Calculated properties

At the PET-OMat-S (machine-learned potential) level, K₂TlIn (F-43m) shows a bulk modulus of 13 GPa.
At the DFT (PBEsol) level, Li₂TaNbO₆ (I4mm) (+0.75% biaxial strain in the (001) plane) shows a volume of 12 Å³ per atom.
According to DFT (PBE), NbTiSi2 (Cmmm) (on the lattice of HfTiSi2) has a calculated band gap of 0.0 eV.
At the PBE+D3(BJ) level, ZrMoSe₂Te₂ (Pm) shows a mean distance from the Zr site to its 6 nearest neighbours of 2.770 Å.
According to rev-vdW-DF2, LaIr₃Si₂ (P6/mmm) (at 2.5 GPa) has a density of states within about 0.2 eV of the Fermi level of 0.236 states/eV per atom.
At the MS2 level, antiperovskite Mn3GaC (Pm-3m) (spins ferromagnetic) shows a magnetic moment of 0.6 μB per atom. In the lab, Mn3GaC (Pm-3m) shows a saturation moment per atom of 0.6622 μB (powder, in a saturating field, 4.2 K, high-field magnetisation).
According to PET-OMat-S (machine-learned potential), Sn2Ge3Si3 (Pm) has a volume of 25 Å³ per atom.
According to revPBE, HfWV₂S₈ (P2/m) (remark: doubtful: it includes the strain energy of another functional's geometry) has a formation energy of -0.6 eV per atom.
According to DFT (r2SCAN), Rb₂Au₂I₅Cl (Cm) (-2% biaxial strain in the (100) plane) has a lattice constant a of 13.54 Å, a lattice constant b of 7.874 Å, a lattice constant c of 8.456 Å, a density of 5.308 g/cm³, a mean distance to the nearest neighbour of 2.768 Å and a shortest distance from Cl to its first shell of neighbours of 2.347 Å.
At the AM05 level, HfSi (Cmmm) shows a volume of 17 Å³ per atom. When HfSi (Pnma) is measured, the volume is 16.97 Å³/atom (diffraction).
According to DFT (PBEsol), CdBe₃Te₄ (Cm) has a formation energy of -0.3 eV per atom.
According to GFN1-xTB (tight binding), GeSi₂ (Cm) (+1% uniaxial strain along [010]) has an energy relative to the unstrained cell of 0.787 meV/atom and a uniaxial stress, positive in tension of 1.108 GPa.
At the DFT (PBEsol) level, a sheet of HfS2 (+3% uniaxial strain in its plane, at right angles to a shortest lattice vector) shows a lowest optical phonon at the zone centre (negative if imaginary) of 147.8 cm⁻¹.
At the SevenNet-0+D3(BJ) (machine-learned potential) level, hexagonal BaTiO₃ (-2% uniaxial strain along [0001]) shows an energy relative to the unstrained cell of 4.018 meV/atom and a uniaxial stress, positive in tension of -4.840 GPa.
At the PBE+D3(BJ) level, Zr₃Se₂Te₄ (P3m1) shows a volume of 27 Å³ per atom.
At the WC level, GdRu₂ (Fd-3m) shows a calculated band gap of 0.0 eV.
At the DFT (PBEsol) level, Au4VO4 (I-4) (on the lattice of Ag4VO4) shows a mean distance to the nearest neighbour of 1.932 Å and a mean distance from the Au site to its 3 nearest neighbours of 2.338 Å.
According to CHGNet 0.3.0 (machine-learned potential), body-centered cubic Ru (remark: doubtful: the cell is unstable against strain in DFT) has an elastic constant C11 of 216.4 GPa, an elastic constant C12 of 242.9 GPa and an elastic constant C44 of -16.31 GPa.
At the DFT (PBE) level, Fe₃NiB₂ (Fmm2) shows a density of states within about 0.2 eV of the Fermi level of 0.585 states/eV per atom, a spin polarisation near the Fermi level of -13.19 % and a largest spin moment on one atom of 2.165 μB.
At the AM05 level, MnRu (Amm2) shows a calculated band gap of 0.0 eV.
At the DFT (PBE) level, ordered Ga₀.₅Al₀.₅P (R3m) shows a volume of 21 Å³ per atom.
According to Stillinger-Weber (force field), CdHgTe2 (P-4m2) (+2% uniaxial strain along [100]) has a lowest optical phonon at the zone centre (negative if imaginary) of 63.15 cm⁻¹.
According to r2SCAN+D4, In₂BSb₃ (Imm2) (-2.4% uniaxial strain along [001]) has a density of states within about 0.2 eV of the Fermi level of 0.050 states/eV per atom.
At the PET-OMat-S (machine-learned potential) level, CoNiSi₄ (R-3m) shows a volume of 13 Å³ per atom.
According to DFT (LDA), Al₂Sn (I4/mmm) (remark: doubtful) has a density of states within about 0.2 eV of the Fermi level of 0.435 states/eV per atom and a mean Fermi velocity of 12.26 10⁵ m/s.
According to HSE06@PBE, CaHgOS (P6₃mc) (+1.6% biaxial strain in the (0001) plane) has a calculated band gap of 1.8 eV.
At the DFT (PBEsol) level, SnGeSi₂O₈ (C2) shows a volume of 15 Å³ per atom.
According to DFT (PBEsol), TiIn (P4/mmm) (remark: doubtful: it includes the strain energy of another functional's geometry) has an energy relative to the CuPt type structure of -164.9 meV/atom.
At the rev-vdW-DF2 level, ordered GeSe₀.₇₅Te₀.₂₅ (Pm) (-1% biaxial strain in the (001) plane) shows an energy relative to the unstrained cell of 1.622 meV/atom and a mean in-plane stress, positive in tension of -0.992 GPa.
At the DFT (r2SCAN) level, HfZrNb₂O₈ (Cm) (remark: doubtful) shows a density of states within about 0.4 eV of the Fermi level of 0.510 states/eV per atom.
According to PET-OMAD-S+D3(BJ) (machine-learned potential), InAlPBi (Pm) has a formation energy of 0.0 eV per atom.
At the DFT (LDA) level, chalcopyrite ZnGeAs₂ (+1.5% uniaxial strain along [001]) shows a volume of 22 Å³ per atom. Measurements on unstrained ZnGeAs2 (I-42d) find a volume of 22.40 Å³/atom (diffraction).